[GGA-PBE] hexagonal perovskite rubidium nickel chloride, -0.75% isotropic strain within the (0001) plane: maximum spin magnetic moment on a single atom = 1.481 μB, energy difference ΔE with respect to the unstrained lattice = 0.333 meV atom⁻¹, mean in-plane stress σ∥ (positive = tensile) = -0.277 GPa; vs observed: unstrained RbNiCl3 (P63/mmc): ordered moment 1.3 μB (for Ni, neutron diffraction)